DFT results

Within HLE17, gamma2-Cr5Al8 (remark: doubtful) is found to have an electronic density of states near the Fermi level (within about 0.4 eV) of 0.503 states/eV per atom, a degree of spin polarisation around EF of -5.21 % and a max. atomic spin moment ms of 3.301 μ_B. Within r2SCAN, tetragonal La2Pd3InSn4 in P-4m2 is found to have a cell length a of 4.532 angstrom and a c lattice constant of 11.50 angstrom. Within r2SCAN, the (100) face of orthorhombic BaRu2O6 in Pbam (9.0 Å slab) is found to have a surface energy of 0.89 J/m2. tetragonal ScMnGe in P4/nmm was studied in PBEsol, where its average volume per atom equals 16.1 Å3/atom. Within r2SCAN, the (001) face of monoclinic FeSbTe in P21/c (11.7 Å slab) (remark: doubtful: it includes the strain energy of another functional's geometry) is found to have a surface energy of 0.83 J/m2. The (100) face of orthorhombic Rb3AuSn4 in Pmmn (10.6 Å slab) was studied in r2SCAN, where its surface energy equals 0.29 J/m2. Within HSE06, Ti2W5C3N4 in P3m1 is found to have an electronic density of states near the Fermi level (within about 0.4 eV) of 0.272 states/eV per atom, a polycrystalline shear modulus in the Voigt-Reuss-Hill approximation of 213.6 GPa, a Hill Young's modulus EH of 536.2 GPa, a C11 of 640.2 GPa, a C12 of 267.9 GPa and a C13 of 162.5 GPa. Within PBEsol, the point defect Sc(Sr) in Ruddlesden-Popper Sr2TiO4 (on 1 of 10 sublattice sites) (remark: doubtful) is found to have a net spin magnetic moment per cell of 0.111 μ_B and a max. atomic spin moment ms of 0.017 μ_B. The (100) face of tetragonal W2RuNi in I4/mmm (3.8 Å slab) was studied in MS1, where its electronic density of states near the Fermi level (within about 0.2 eV) equals 1.049 states/eV per atom. The (100) face of m-HfO2 (15.1 Å slab) was studied in mBEEF (remark: doubtful: it includes the strain energy of another functional's geometry), where its surface energy equals 1.69 J/m2. The point defect Vac(Sr)^0 in monoclinic SrLa2P in Cm (simulation box of 36 atoms) was studied in r2SCAN, where its electronic density of states near the Fermi level (within about 0.4 eV) equals 1.226 states/eV per atom. Within r2SCAN, Fe4Pd2Pt3 in Fmm2 (remark: doubtful: the cell and its end members may not have kept one structure) is found to have a mixing energy relative to Fe4Pd5 and Fe4Pt5 in the I4/mmm structure of -11.31 meV/atom. Within r2SCAN, the (100) face of orthorhombic Na2PdSe2 in Cmc21 (7.4 Å slab) is found to have a calculated energy band gap of 0.65 eV. The (001) surface of FrCdI3 in C2/m (12.2 Å film) was studied in r2SCAN, where its E_vac − E_CBM equals 2.60 eV. The (110) surface of NbW5Mo4 in P4/mmm (8.9 Å film) was studied in r²SCAN+SOC (remark: doubtful), where its electronic density of states near the Fermi level (within about 0.2 eV) equals 0.695 states/eV per atom. The (110) face of monoclinic ordered Ge0.4Si0.6 in C2/c (9.4-Å-thick slab passivated with hydrogen) was studied in r2SCAN, where its E_vac − E_CBM equals 3.31 eV. The point defect Si(Tl) (6-fold site) in orthorhombic Nb2Tl5S4Cl9 in Immm (on 1 of 10 sublattice sites) was studied in SevenNet-l3i5 (machine-learned potential) (remark: doubtful: it relaxed to a cell whose proportions differ from the given one's by over 8%), where its substitution energy E_sub equals 2.43 eV. Within HISS+SOC, the (100) surface of Tl2HgGeTe4 in I-42m (12.5 Å film) is found to have a calculated energy band gap of 1.04 eV. Sb6Se6Te2S in Cm was studied in evGW@r²SCAN, where its calculated energy band gap equals 0.46 eV. The point defect P(Se) (next to 2 Cd and 2 Hg) in monoclinic Cd2HgSe2Te in Cm (on 1 of 12 sublattice sites) was studied in PBEsol, where its substitution energy E_sub equals 1.45 eV. The (10-10) face of rhombohedral Sc3ZnN in R-3c (3.5 Å slab) was studied in r2SCAN, where its workfunction equals 2.93 eV. Within LDA, a (111) film of IrRh3 (t ≈ 11 Å, outermost Ir atoms replaced with Co) is found to have an electronic density of states near the Fermi level (within about 0.2 eV) of 1.528 states/eV per atom, a degree of spin polarisation around EF of -10.44 % and a max. atomic spin moment ms of 1.678 μ_B. Within r2SCAN, the point defect Vac(As)^0 (site 4 of 7) in rhombohedral InGa5AlAs7 in R3m (simulation box of 42 atoms) (remark: doubtful) is found to have a net spin magnetic moment per cell of 0.111 μ_B and a max. atomic spin moment ms of 0.019 μ_B. monoclinic LaYSiO5 in Pc was studied in SevenNet-0 (machine-learned potential), where its enthalpy of formation equals -3.36 eV per atom. P substituting for C (site 2 of 5) in SnSi4C5 in Cm (1 in 15) was studied in PBEsol, where its substitution energy E_sub equals 1.34 eV. Within PBEsol, the point defect Ga(Al) in tetragonal Ti2Rh2CoCuAl2 in P-4m2 (on 1 of 8 sublattice sites) is found to have a substitution energy E_sub of 0.37 eV. orthorhombic ordered ZrSi0.5Ge0.5 in Pmc21 was studied in MS0, where its calculated energy band gap equals 0.00 eV. rhombohedral Ba2LaRuO6 in R-3 was studied in vdW-DF2 (remark: not the ground state), where its max. atomic spin moment ms equals 1.896 μ_B. When Ba2LaRuO6 (P-1) is measured, the ordered moment is 1.96 μB (powder, for Ru, neutron diffraction). Within r²SCAN+SOC, the point defect P(In)^0 (site 2 of 2) in monoclinic In4Ga2P3Sb3 in C2 (24-atom cell, μi = μi(pure element)) (remark: doubtful: it includes the strain energy of another functional's geometry) is found to have an energy of formation of 2.28 eV. Within PBEsol, cubic CsCdCl3 is found to have an electron band mass of 0.24 m₀. The point defect F(O) (4-fold site) in monoclinic La2ScPdO6 in C2/m (on 1 of 18 sublattice sites) was studied in PBEsol, where its substitution energy E_sub equals -0.77 eV. monoclinic InGaAl2B2As6 in Pm was studied in TM (remark: doubtful: it includes the strain energy of another functional's geometry), where its mixing energy relative to InAlBAs3 and GaAlBAs3 in the Pm structure equals 1.921 meV/atom.